| Compound | Symmetry | System | Functional | Remark | Highest zone-center phonon [cm-1] | experiment |
|---|---|---|---|---|---|---|
| rock-salt CrN | Fm-3m | - | MACE-MPA-0 (machine-learned potential) | not the ground state; without LO-TO splitting | 223 | CrN (Fm-3m): highest zone-centre phonon 403 cm⁻¹ (film, 300 K, far-infrared ellipsometry) |
| GaInAsSb | Pmm2 | +2% uniaxial strain along [010], other dimensions held | PET-OMat-S (machine-learned potential) | without LO-TO splitting | 206 | - |